First-principles data

With r²SCAN, we obtain for EuTiCr3As5 (P4/nmm) an energy of formation of -0.41 eV/atom.
With r²SCAN, we obtain for Cd4Zn9Mn2Ge3S18 (P3m1) a density of 4.23 g/cm³, an energy above competing phases of 54 meV/atom and a cohesive energy of 3.26 eV/atom.
Calculations on MnCN2 (R-3m) with r²SCAN yield a shear modulus of 32 GPa and a Young's modulus of 88 GPa.
With HSE06, we obtain for CdZn3Si4As8 (P1) a density of 4.77 g/cm³ and an energy above competing phases of 6 meV/atom.
With r²SCAN, we obtain for Cr4AlB4 (Immm) (no spin) an energy of formation of -0.41 eV/atom.
With r²SCAN, we obtain for TiAu6 (I4/mmm) a volume of 18.7 Å³/atom.
Calculations on AuMoN (C2/m) with r²SCAN yield a volume of 13.1 Å³/atom.
Calculations on Ag3GaSiO5 (P4/n) with r²SCAN yield a net moment of 0.00 μB/atom.
With r2SCAN+rVV10, we obtain for ZrIrS4 (P2/m) a net moment of 0.00 μB/atom.
With r²SCAN, we obtain for AuGaHfO3 (P2_1/c) an energy of formation of -2.43 eV/atom.
In experiments on LiFeP2O7 (P21), the ordered moment is 4.6 μB (for Fe, at 1.5 K). With r2SCAN+U, we obtain for lithium iron(III) pyrophosphate (P2_1/m) a largest atomic moment of 4.01 μB, a magnetisation of 0.00 T and a lead of parallel spins over the best other order of -58 meV per magnetic atom.
Calculations on V2Au3P3 (C2/m) with r2SCAN+rVV10 yield a volume of 15.1 Å³/atom.
With r²SCAN, we obtain for Cu4ZrTi2O8 (P2/m) a shear modulus of 34 GPa and a Young's modulus of 94 GPa.
With r²SCAN, we obtain for Co3Si5 (C2/m) a bulk modulus of 211 GPa.
Calculations on SrMn2Co2Ga2Ge2 (P4mm) with r²SCAN yield a largest atomic moment of 3.60 μB, a magnetisation of 0.00 T, a size of the spin polarisation at Fermi level of 0.00 % and a lead of parallel spins over the best other order of -39 meV per magnetic atom.
With r2SCAN+rVV10, we obtain for CoRhBi (Cmcm) a bulk modulus of 130 GPa.